Compound & Symmetry & measured & Functional & K$_{0}$ [GPa] \\
\hline
InSnTe2 & R-3m & - & r2SCAN+rVV10 & 48 \\
Rb$_{3}$Ba$_{4}$AgHf$_{2}$Zr$_{2}$Nb$_{4}$O$_{24}$ & Cmm2 & - & r2SCAN & 171 \\
Re$_{2}$IrAl$_{2}$ & I4/mmm & - & PBEsol & 266 \\
AlSi$_{2}$S & P-3m1 & - & r2SCAN+D4 & 47 \\
NaZnP & P4/nmm & - & r2SCAN & 49 \\
SrMgZn$_{2}$O$_{4}$ & Cm & - & r2SCAN & 105 \\
LiC$_{6}$ & P6/mmm & - & r2SCAN+rVV10 & 166 \\
SrTi$_{2}$SnO$_{6}$ & Amm2 & - & r2SCAN & 79 \\
Sc$_{3}$TiN$_{4}$ & Cmmm & - & r2SCAN & 234 \\
sodalite-type Na$_{4}$Ga$_{3}$Ge$_{3}$O$_{12}$Cl & - & - & r2SCAN & 56 \\
Ca2Fe2N3 & C2/m & - & r2SCAN & 114 \\
GeSbTe & P-3m1 & - & r2SCAN+rVV10 & 31 \\
BiFeO3 & Pna21 & BiFeO3 (R3c): bulk modulus 100 GPa (powder, synchrotron XRD in a diamond anvil cell at room temperature) & r2SCAN+U & 75 \\
Sc$_{2}$WN$_{4}$ & Fd-3m & - & r2SCAN & 214 \\
Al$_{3}$Ge$_{2}$Sb$_{2}$ & R3 & - & r2SCAN & 58 \\
Pb$_{8}$MnTi$_{7}$O$_{24}$ & P4mm & - & r2SCAN & 74 \\